Calculated properties

In experiments on unstrained CdGa2S4 (I-4), the highest zone-centre phonon is 363 cm⁻¹ (single crystal, room-temperature Raman). We ran GGA-PBEsol on cadmium thiogallate in Fd-3m (on the lattice of CdIn2S4) (remark: without LO-TO splitting) and found that its highest Γ-point phonon frequency is 320 cm^-1.

We ran PET-OMat-S (machine-learned potential) on SnSi2Ge3 in I-4m2 (remark: without LO-TO splitting) and found that its highest Γ-point phonon frequency is 370 cm^-1.

In experiments on ZnTe (zinc blende, F-43m), the highest zone-centre phonon is 177 cm⁻¹ (single crystal, 300 K, off-resonance Raman). When ZnTe in P6422 is calculated with DFT-LDA (remark: without LO-TO splitting), the highest Γ-point phonon frequency is 214 cm^-1.

We ran PET-MAD-S 1.6 (machine-learned potential) on InSi2NbO8 in I-4m2 (remark: without LO-TO splitting) and found that its highest Γ-point phonon frequency is 1026 cm^-1.

When SiGe2C in P-4m2 (+0.5% uniaxial strain along [100]) is calculated with GGA-PBE (remark: without LO-TO splitting), the highest Γ-point phonon frequency is 551 cm^-1.

When unstrained GaS (hexagonal layered, P63/mmc) is measured, the highest zone-centre phonon is 360 cm⁻¹ (300 K, Raman spectroscopy). When gallium(II) sulfide in P-6m2 (on the lattice of GaSe) is calculated with PBE+D3(BJ) (remark: without LO-TO splitting), the highest Γ-point phonon frequency is 332 cm^-1.

We ran PBE+D3(BJ)-ATM on osbornite (titanium mononitride) (+2% uniaxial strain along [001]) (remark: without LO-TO splitting) and found that its highest Γ-point phonon frequency is 537 cm^-1.

Experimentally, ScN (Fm-3m) has a highest zone-centre phonon of 340.7 cm⁻¹ (film, spectroscopic ellipsometry). We ran GGA-PBEsol on scandium mononitride in P6₃mc (on the lattice of InN) (remark: without LO-TO splitting) and found that its highest Γ-point phonon frequency is 519 cm^-1.